crystal & space group & case & method & volume per atom [Å³/atom] & experimental value \\
\hline
LaNi4Zn2 & I4/mmm & - & DFT-PBEsol & 13.8 & - \\
HfRhNiCu & Pmmm & biaxially strained by +1.6% in the (001) plane & DFT (LDA) & 13.4 & - \\
Sn₂Si₇C & R3m & biaxially strained by -1.5% in the (0001) plane & MACE-MPA-0 (machine-learned potential) & 20.6 & - \\
SrCaNI & P-3m1 & - & MACE-MPA-0+D3(BJ) (machine-learned potential) & 24.2 & - \\
SrSnS₃ & C2/m & - & DFT-r2SCAN & 24.7 & - \\
chalcopyrite AgInSe2 & I-42d & - & DFT-HSE06 & 28.3 & volume 27.00 Å³/atom (diffraction) \\
SrLa2PbO6 & R-3 & - & WC & 16.9 & - \\
NbAu₂ & Immm & - & DFT-HSE06 & 17.1 & NbAu2 (P6/mmm): volume 16.89 Å³/atom (diffraction) \\
PbSiO₄ & P222₁ & - & DFT-PBEsol & 18.0 & - \\
CsYCdCl6 & P312 & - & DFT (LDA) & 32.0 & - \\
YZrSb₂ & R3̄m & - & DFT (LDA) & 25.6 & - \\
LaPt₄Zn & P6̄m2 & - & PET-MAD-S 1.6 (machine-learned potential) & 18.5 & - \\
HfSi & Fm3̄m & - & TM & 18.6 & HfSi (Pnma): volume 16.97 Å³/atom (diffraction) \\
8H-ZnS & - & biaxially strained by -1.2% in the (101̄0) plane & DFT-PBEsol & 18.9 & unstrained ZnS (8-layer polytype, P63mc): volume 19.71 Å³/atom (diffraction) \\
PtS2Cl2 & C2/m & - & DFT (LDA) & 19.6 & - \\
ZnSiO₃ ilmenite & - & -2.25% strain applied along the [11̄00] axis & DFT-r2SCAN & 8.9 & unstrained ZnSiO3 (C2/c): volume 11.05 Å³/atom (diffraction) \\